{"compound": "Ni2Pt2GeSi3", "space_group": "Pm", "system": "+1.6% uniaxial strain along [010]", "method": "RPBE", "energy relative to the unstrained cell [meV/atom]": 1.243, "uniaxial stress, positive in tension [GPa]": 1.654}
{"compound": "In5GaSe5S", "space_group": "P3m1", "system": "+1.5% uniaxial strain along [1-100]", "method": "HSE06@PBE", "calculated smallest direct gap [eV]": 0.703}
{"compound": "Sc2GaAlO6", "space_group": "R3", "system": "at 5 GPa", "method": "GGA-PBEsol", "remark": "doubtful", "hole mass (harmonic mean over directions) [m_e]": 1.091}
{"compound": "monoclinic ZrHf2IrSi4", "space_group": "Pm, monoclinic", "method": "GGA-PBE", "remark": "doubtful: it includes the strain energy of another functional's geometry", "energy of formation [eV/atom]": -0.6}
{"compound": "tetragonal Al2SbBi", "space_group": "P4mm, tetragonal", "method": "LDA", "volume [Å³/atom]": 26}
{"compound": "trigonal Ni3AgCuIn", "space_group": "P3m1, trigonal", "method": "GGA-PBEsol", "calculated band gap [eV]": 0.0}
{"compound": "cubic tungsten(VI) oxide", "system": "-1.6% uniaxial strain parallel to [001]", "method": "SevenNet-l3i5 (machine-learned potential)", "lowest optical phonon at the zone centre (negative if imaginary) [cm⁻¹]": -149.1}
{"compound": "orthorhombic KScZr2O6", "space_group": "Amm2, orthorhombic", "method": "SevenNet-l3i5 (machine-learned potential)", "lowest optical phonon at the zone centre (negative if imaginary) [cm⁻¹]": -40.67}
{"compound": "rhombohedral Pb2ZrTiO6 (PZT 50/50)", "space_group": "R3m, rhombohedral", "method": "WC", "volume [Å³/atom]": 13}
{"compound": "zinc-blende InP", "space_group": "F-43m", "system": "+2.4% uniaxial strain along [001], other dimensions held", "measured": "unstrained InP (F-43m): band gap 1.42 eV (Varshni fit to 0 K)", "method": "GW (G0W0@PBE)", "calculated band gap [eV]": 1.0}
{"compound": "monoclinic GaAlO3", "space_group": "Cm, monoclinic", "method": "GGA-PBE", "shortest distance from O to its first shell of neighbours [Å]": 1.790, "longest distance from O to its first shell of neighbours [Å]": 2.075}
{"compound": "tetragonal Ti4NbN5", "space_group": "I4/m, tetragonal", "system": "+3% biaxial strain parallel to (001)", "method": "r²SCAN", "volume [Å³/atom]": 10}